Crystal	Symmetry	Case	Functional	Result	experimental value
TlCl (thallium(I) chloride)	Cmcm	-	r²SCAN+rVV10	ε_s 19.5	TlCl (CsCl type, Pm-3m): static permittivity = 31.9 (infrared reflectivity oscillator fit)
I4 In1 La1	Amm2	-	r²SCAN+rVV10	mass per unit volume 5.13 g/cc; energy above the convex hull of competing phases 75 meV per atom; cohesive energy of the solid 3.40 eV per atom	-
As2 Br1 Hg4 I1	Pmma	-	r²SCAN+rVV10	heat of formation -0.19 eV per atom	-
rock salt strontium oxide	-	-	r²SCAN	electron density-of-states effective mass 1.206 m₀; m*_e along the lightest axis 0.521 m₀; maximum directional electron effective mass 0.521 m₀; vertical energy gap from the conduction band edge to the next band up 4.69 eV; m*_DOS,h 4.845 m₀; m_h* along the lightest direction 1.406 m₀	electron mass = 0.77 m_e (polaron, Hall mobility)
Bi1 Tl1	P4/mmm	-	r²SCAN+rVV10	heat of formation 0.01 eV per atom	-
Sc₂O₃ (scandia)	R3̄c	-	r²SCAN	ε_elec from r2SCAN 4.39	Sc2O3 (Ia-3): electronic permittivity = 3.96 (square of refractive index)
ordered AgTe₀.₂₅S₁.₇₅	R3	-	r²SCAN, for the best-conducting or the mean polarisation	energy ħω_pl of the lowest plasma resonance (highest-conductivity or mean polarisation) 1.85 eV	-
Cs2WBr6	Fm-3m	-	r²SCAN+rVV10	mass per unit volume 5.10 g/cc; energy above the convex hull of competing phases -57 meV per atom; cohesive energy of the solid 3.41 eV per atom	-
cubic germanium telluride	-	-	optB86b-vdW	cell volume per atom 26.6 Å³/atom	volume = 26.81 Å³/atom (diffraction)
NaBiS₂ (sodium bismuth sulfide)	Cccm	-	r²SCAN+rVV10	CBM effective mass 0.25 m₀	-
B2 C6 La1	P6/mmm	-	r²SCAN	heat of formation -0.25 eV per atom	-
Ca3 Cl2 Cu2 O4	I4/mmm	-	optB86b-vdW	heat of formation -2.17 eV per atom	-
alpha-germanium selenide	-	-	r²SCAN+D4	electron density-of-states effective mass 0.71 m₀; smallest splitting between the lowest and next conduction bands near the conduction band minimum 0.13 eV; m*_e along the lightest axis 0.11 m₀; maximum directional electron effective mass 1.10 m₀; vertical energy gap from the conduction band edge to the next band up 1.56 eV; m*_DOS,h 1.20 m₀	-
Ge3 La2 Rh1	P6̄m2	-	r²SCAN	cell volume per atom 23.2 Å³/atom	-
Cu2 Na1 P2	I4/mmm	-	r²SCAN	intrinsic resistivity at 300 K 10.6 μΩ·cm	-
Al5 Au4 Zn3	P4̄3m	-	r²SCAN, from the optical spectrum	Drude plasma frequency 7.74 eV	-
Ca6PN3	R3	-	r²SCAN+rVV10	heat of formation -1.08 eV per atom	-
C2 O7 Ti2	C2/m	gap: HSE06, wavelength: 589, thickness: 500	r²SCAN+rVV10 with independent particles and HSE06's gap	ε_∞ (IPA) 4.02	-
SbOBr (antimony oxybromide)	Pnma	-	r²SCAN+D4	heat of formation -1.10 eV per atom	-
Al1 Au1 Se2	Ibam	-	r²SCAN+D4, averaged at 300 K	average hole effective mass 0.33 m₀	-
Pb1 S2 Zn2	P3m1	wavelength: 555, thickness: 200	PBEsol	a* (CIE 1976 L*a*b*) 6; CIE b* 4; C* (CIE L*C*h) 7; integrated solar absorptance A_sol of an optically flat surface 57 %; T_vis (daylight, 200 nm thick film) 0.0 %; bandwidth of hyperbolic dispersion 0.24 eV	-
Ca1 N2 Sn1	I4̄2d	-	HSE06	calculated minimum direct energy gap 2.39 eV; mass per unit volume 4.90 g/cc; energy above the convex hull of competing phases 30 meV per atom	Ca1 N2 Sn1 (R-3m): band gap = 2.3 eV (UV-vis diffuse reflectance)
Bi1 S5 Sb1 Zr1	Cm	-	r²SCAN	high-frequency dielectric constant ε_∞ 10.37	-
Cl1 Cs1 F1	I4/mmm	-	r²SCAN	calculated band-gap energy 3.54 eV	-